With GGA-PBEsol, we obtain for the (0 1 0) facet of Pt$_2$SeTe$_3$ in Cm, monoclinic (film thickness 4.0 Å) an electronic DOS in a window of about ±0.2 eV centered on the Fermi energy of 0.669 states/eV per atom.
Calculations on the (11-20) facet of hafnium tungsten nitride HfWN$_2$ in P-6m2, hexagonal (film thickness 5.9 Å) with GGA-PBE yield an electronic DOS in a window of about ±0.2 eV centered on the Fermi energy of 0.508 states/eV per atom.
With GGA-PBEsol, we obtain for the (0 0 1) facet of Co (cobalt metal) in Fm-3m, cubic (film thickness 15.6 Å) an electronic DOS in a window of about ±0.2 eV centered on the Fermi energy of 1.157 states/eV per atom, a spin polarization near the Fermi level of -74.72 % and a largest local spin magnetic moment μ$_{spin}$ of 1.811 μ_B.
Calculations on the (1 1 0) facet of Mn$_3$Zn$_2$Al intermetallic in P4/mmm, tetragonal (film thickness 7.8 Å) with GGA-PBE yield an electronic DOS in a window of about ±0.2 eV centered on the Fermi energy of 0.899 states/eV per atom, a spin polarization near the Fermi level of -33.02 % and a largest local spin magnetic moment μ$_{spin}$ of 3.538 μ_B.
Calculations on EuFe$_2$As$_2$ (europium iron arsenide) in I4/mmm, tetragonal with GGA-PBEsol yield an electronic DOS in a window of about ±0.2 eV centered on the Fermi energy of 0.941 states/eV per atom, a spin polarization near the Fermi level of 44.38 % and a largest local spin magnetic moment μ$_{spin}$ of 6.658 μ_B. In the lab, it shows an ordered moment of 6.8 μB (for Eu, in the orthorhombic phase that it takes on cooling).
Calculations on the (0 0 1) facet of r-TiAl$_2$ (film thickness 17.9 Å) with LDA yield an electronic DOS in a window of about ±0.2 eV centered on the Fermi energy of 0.426 states/eV per atom.
With rev-vdW-DF2, we obtain for a 2D slab of TaInPI in P3m1, trigonal (1 monolayer) an electronic DOS in a window of about ±0.2 eV centered on the Fermi energy of 0.585 states/eV per atom.
Calculations on the hafnium niobium nitride Hf$_2$NbN$_3$ in Immm, orthorhombic with GGA-PBEsol yield an electronic DOS in a window of about ±0.2 eV centered on the Fermi energy of 0.308 states/eV per atom.
With GGA-PBEsol, we obtain for a (0001) film of VSi2 (about 10 Å thick) an electronic DOS in a window of about ±0.2 eV centered on the Fermi energy of 0.657 states/eV per atom, a spin polarization near the Fermi level of -7.08 % and a largest local spin magnetic moment μ$_{spin}$ of 0.894 μ_B.
With LDA, we obtain for the (1 1 0) facet of TiZrCN in P4/mmm, tetragonal (film thickness 11.2 Å) an electronic DOS in a window of about ±0.2 eV centered on the Fermi energy of 0.364 states/eV per atom.
Calculations on the (10-10) surface of hcp Tc in P63/mmc (11.8 Å film) with rev-vdW-DF2 yield an electronic DOS in a window of about ±0.2 eV centered on the Fermi energy of 0.944 states/eV per atom.
With optB88-vdW, we obtain for the (1 0 0) facet of zirconium titanium silicide ZrTiSi$_2$ in Pmn2$_1$, orthorhombic (film thickness 5.6 Å) an electronic DOS in a window of about ±0.2 eV centered on the Fermi energy of 0.539 states/eV per atom.
With LDA, we obtain for the (1 0 0) facet of yttrium copper cobalt phosphide YCuCoP$_2$ in I-4m2, tetragonal (film thickness 5.8 Å) an electronic DOS in a window of about ±0.2 eV centered on the Fermi energy of 0.737 states/eV per atom.
With r²SCAN, we obtain for a (001)-oriented film of magnesium manganese germanide MgMnGe (approximately 13 Å thick) (remark: doubtful) an electronic DOS in a window of about ±0.2 eV centered on the Fermi energy of 0.593 states/eV per atom and a spin polarization near the Fermi level of 11.92 %.
Calculations on the (010) surface of Zr2GaSb in Amm2 (3.9 Å film) with GGA-PBEsol yield an electronic DOS in a window of about ±0.2 eV centered on the Fermi energy of 1.300 states/eV per atom.
Calculations on Ni$_3$Bi$_4$ intermetallic in C2/m, monoclinic with r2SCAN+rVV10 yield an electronic DOS in a window of about ±0.2 eV centered on the Fermi energy of 0.436 states/eV per atom.
Calculations on a (110) film of TiFeSb (about 8 Å thick, with Sc for the outermost Ti) with GGA-PBEsol yield an electronic DOS in a window of about ±0.2 eV centered on the Fermi energy of 1.035 states/eV per atom, a spin polarization near the Fermi level of -1.04 % and a largest local spin magnetic moment μ$_{spin}$ of 1.119 μ_B.
With GGA-PBE, we obtain for the (11-20) surface of TiAl in P-6m2 (7.2 Å film) an electronic DOS in a window of about ±0.2 eV centered on the Fermi energy of 0.925 states/eV per atom.
With rev-vdW-DF2, we obtain for the (11-20) facet of HfNbCN in R3m, rhombohedral (film thickness 7.9 Å) (remark: doubtful) an electronic DOS in a window of about ±0.2 eV centered on the Fermi energy of 0.427 states/eV per atom.
With r²SCAN, we obtain for the (1 1 0) facet of hafnium titanium nitride Hf$_4$TiN$_5$ in I4/mmm, tetragonal (film thickness 6.7 Å) an electronic DOS in a window of about ±0.2 eV centered on the Fermi energy of 0.350 states/eV per atom.
Calculations on the (1 1 1) facet of CuAl$_3$ intermetallic in Pm-3m, cubic (film thickness 9.0 Å) with GGA-PBE yield an electronic DOS in a window of about ±0.2 eV centered on the Fermi energy of 0.380 states/eV per atom.
Calculations on the (1 1 1) facet of LuGa$_3$ intermetallic in Pm-3m, cubic (film thickness 4.8 Å) with WC (remark: doubtful) yield an electronic DOS in a window of about ±0.2 eV centered on the Fermi energy of 0.596 states/eV per atom.
Calculations on the (1 0 0) facet of tetragonal diplatinum silicide (film thickness 5.9 Å) with GGA-PBE (remark: doubtful) yield an electronic DOS in a window of about ±0.2 eV centered on the Fermi energy of 0.379 states/eV per atom.
With GGA-PBE, we obtain for the (10-10) surface of SnGe in P-3m1 (7.4 Å film, hydrogen-capped) an electronic DOS in a window of about ±0.2 eV centered on the Fermi energy of 0.052 states/eV per atom and an excess energy per unit surface area vs. the bulk and free H$_2$ molecules of 0.278 J m-2.